DFT results

r2SCAN+rVV10 run on Ca2CuAl(110) surface (Fm-3m, #225) finished: surface energy = 0.50 J/m²
r2SCAN run on Ba3MoN3 (R-3, #148) finished: shear modulus = 28 GPa, Young's modulus = 71 GPa
r2SCAN run on Ge5Te6 (C2/m, #12) finished: bulk modulus = 27 GPa
r2SCAN run on Ge2TeS (P21/m) finished: density = 5.01 g/cm³, energy above competing phases = 106 meV/atom, cohesive energy = 3.32 eV/atom
r2SCAN run on La4Ge7(100) surface (C2221, #20) finished: work function = 3.55 eV
r2SCAN run on Th2S3-type Ti2O3 finished: density = 5.30 g/cm³, energy above competing phases = -20 meV/atom, cohesive energy = 6.74 eV/atom [experiment: Ti2O3 (R-3c): cohesive energy = 6.666 eV per atom; Ti2O3 (α-Al2O3 type, R-3c): density = 4.58 g/cm³ (296 K, X-ray density)]
r2SCAN run on ScVB4 (P6/mmm, #191) finished: volume = 8.8 Å³ per atom
r2SCAN+rVV10 run on MoS2(0001) surface (P63/mmc, #194) finished: semilocal electron affinity = 4.49 eV, semilocal ionisation energy = 5.27 eV [experiment: MoS2 (2H monolayer, P63/mmc): ionisation energy = 6.02 eV (monolayer, UPS); MoS2 (P63/mmc): electron affinity = 4 eV]